Computed values

B1 tantalum carbide, pressurized to 5 GPa by DFT (PBEsol) => volume 10.8 A^3/atom; vs experiment: TaC (Fm-3m) at ambient pressure: volume = 11.04 Å³/atom (diffraction)
ordered Zn0.5Cd0.5Ga2O4 (F-43m, cubic), pressurized to 5 GPa by GFN1-xTB (tight binding) => volume 11.3 A^3/atom
Sr2TiZrO6 (P4/mmm) by PET-OMAD-S (machine-learned potential) => volume 13.0 A^3/atom
Sc6InB2Sb (P4/mmm, tetragonal) by DFT (PBEsol) => volume 19.5 A^3/atom
diiron silicide (Fe2Si) (P6_3/mmc, hexagonal) by DFT (PBEsol) => volume 11.0 A^3/atom
Ti4AlSi3 (Pm, monoclinic), ε_biax = -2.4% in the (010) plane by DFT (r2SCAN) => volume 14.8 A^3/atom
TiNbRu2 (P4/mmm, tetragonal), ε_biax = -1% in the (001) plane by DFT (PBE) => volume 15.3 A^3/atom
Ba4Ti3O10 (Cmce, orthorhombic), pressurized to 3 GPa by DFT (PBEsol) => volume 13.4 A^3/atom
wurtzite aluminum nitride (P6_3mc, hexagonal), pressurized to 6 GPa by CHGNet 0.3.0 (machine-learned potential) => volume 10.3 A^3/atom; vs experiment: AlN (P63mc) at ambient pressure: volume = 10.43 Å³/atom (diffraction)
1T-rhodium ditelluride (P-3m1, trigonal), ε_biax = -2.4% in the (0001) plane by r2SCAN+rVV10 => volume 23.7 A^3/atom; vs experiment: unstrained RhTe2 (Pa-3): volume = 22.27 Å³/atom (diffraction)
orthorhombic indium monosulfide (Pnnm, orthorhombic) by DFT (PBE) => volume 25.0 A^3/atom; vs experiment: volume = 23.29 Å³/atom (diffraction)
YScInN3 (C2/m, monoclinic) by PET-MAD-S 1.6 (machine-learned potential) => volume 12.9 A^3/atom
Pb3HgMgTe5 (R3m, rhombohedral), +1.6% axial strain in the [0001] direction by PET-OMat-S (machine-learned potential) => volume 32.6 A^3/atom
ordered In0.5Sc0.5N (P3m1, trigonal) by DFT (PBEsol) => volume 14.8 A^3/atom
Nb2CrN3 (Immm, orthorhombic) by SevenNet-l3i5 (machine-learned potential) => volume 10.3 A^3/atom
CdGeBi2 (I-42d, tetragonal) by MACE-MPA-0 (machine-learned potential) => volume 35.7 A^3/atom
Na3LiZn2S4 (Imm2), +0.8% uniaxial strain along [100] by DFT (PBE) => volume 20.9 A^3/atom
ordered Ga0.75Al0.25As (P3m1, trigonal), +1.2% axial strain in the [0001] direction by DFT (PBEsol) => volume 23.2 A^3/atom
ordered Na0.5K0.5HS (Pccm, orthorhombic) by PET-OMat-S (machine-learned potential) (remark: doubtful: it relaxed to a cell whose proportions differ from the given one's by over 8%) => volume 25.9 A^3/atom
BaSc2HfO6 (P4/mmm) by DFT (PBE) => volume 13.1 A^3/atom
ordered NiGe0.25Si0.75 (R3, rhombohedral) by DFT (PBE) => volume 12.1 A^3/atom
zirconium nitride fluoride (ZrNF) (P-43m, cubic) by DFT (PBEsol) => volume 11.7 A^3/atom
Co2PtNi2 (R3m, rhombohedral), ε_biax = +2.4% in the (11-20) plane by EAM (force field) => volume 12.1 A^3/atom
zinc-blende HgSe (F-43m), +3% biaxial strain in the (001) plane by DFT (r2SCAN) => volume 30.0 A^3/atom; vs experiment: unstrained HgSe (F-43m): volume = 27.98 Å³/atom (diffraction)
ordered Cs0.5Rb1.5Se3 (Cm, monoclinic) by DFT (PBEsol) => volume 33.1 A^3/atom
niobium arsenide (NbAs) (Fm-3m, cubic) by revPBE => volume 18.5 A^3/atom; vs experiment: NbAs (I41md): volume = 17.39 Å³/atom (diffraction)
thorianite (thorium dioxide) by SevenNet-l3i5 (machine-learned potential) => volume 14.8 A^3/atom; vs experiment: volume = 14.57 Å³/atom (diffraction)
sodium bismuth titanate (NaBiTi2O6) (R3, rhombohedral) by DFT (r2SCAN) => volume 11.8 A^3/atom
MgZnGeO4 (I212121) by MACE-MPA-0 (machine-learned potential) => volume 12.6 A^3/atom
Ta3BiN4O4 (Cm) by CHGNet 0.3.0 (machine-learned potential) => volume 14.6 A^3/atom
ordered In0.25Ga0.5Al0.25Sb0.5As0.5 (Cm, monoclinic) by PET-MAD-S 1.6 (machine-learned potential) => volume 27.3 A^3/atom
ordered Hf0.25Zr0.75N (C2/m, monoclinic) by DFT (r2SCAN) => volume 11.9 A^3/atom